rev-vdW-DF2 gives orthorhombic NiSi (Pnma, #62) ((001) plane strained biaxially by -1%) a DOS within ~0.2 eV of E_F of 0.266 states/eV per atom.

PBE predicts that CeLaH6 (R-3m, #166) has a lattice parameter along the a axis of 3.887 Å, a c-axis length of 19.09 Å, a density ρ of 5.686 g/cm³ and a mean NN distance of 2.357 Å.

PW91 predicts that A-type La2O3 has a lowest optical-branch frequency at the BZ center (negative for an imaginary mode) of 98.82 1/cm.

GW (G0W0@PBE) gives wurtzite GaN a computed band gap E_g of 3.1 eV. In experiments on it, the band gap is 3.4 eV (bulk).

PBE gives PbCsBr2I (Amm2, #38) (uniaxial strain ∥ [100]: +3%, transverse dimensions constant) a directionally averaged hole effective mass (harmonic mean) of 0.191 mₑ.

MACE-MPA-0 (machine-learned potential) gives LuLaO3 (P3m1, #156) ((0001) plane strained biaxially by +1.6%) an average volume per atom of 15 Å³/atom.

PBEsol gives zinc-blende HgSe (F-43m, #216) a G_VRH of 14.42 GPa, a Young's modulus E in the Hill approximation of 39.56 GPa, a C11 of 61.19 GPa, a C12 of 46.27 GPa, a C44 of 22.38 GPa and a Poisson's ratio (Voigt–Reuss–Hill average) of 0.371. Experimentally, it has a shear modulus of 14.8 GPa (isotropic average of measured elastic constants), a C11 of 61 GPa (300 K), a C12 of 44 GPa (cubic), a C44 of 22 GPa (cubic) and a Poisson's ratio of 0.361 (isotropic average of measured elastic constants).

PET-OMAD-S (machine-learned potential) predicts that InBAlAs3 (Imm2) (remark: without LO-TO splitting) has a top zone-centre optical mode of 556 1/cm.

PET-OMAD-S (machine-learned potential) predicts that luzonite-type Ga0.75In0.25P has an average volume per atom of 21 Å³/atom.

PBE predicts that LiNbO2 (P63/mmc) has a lowest optical-branch frequency at the BZ center (negative for an imaginary mode) of 64.99 1/cm, an average high-frequency dielectric constant of 8.626 and a n_∞ (orientational average) of 2.937.

PBE predicts that Hf3B2 (P63/mmc) has a DOS within ~0.2 eV of E_F of 0.649 states/eV per atom.

SevenNet-l3i5 (machine-learned potential) gives Co6NbMo (P4/mmm, #123) a C44 of 106.3 GPa, a Poisson's ratio (Voigt–Reuss–Hill average) of 0.342, a polycrystalline longitudinal sound velocity of 6.079 km s⁻¹, an isotropic aggregate V_S of 2.980 km s⁻¹ and a Debye temperature Θ_D from the average sound velocity of 436.8 K.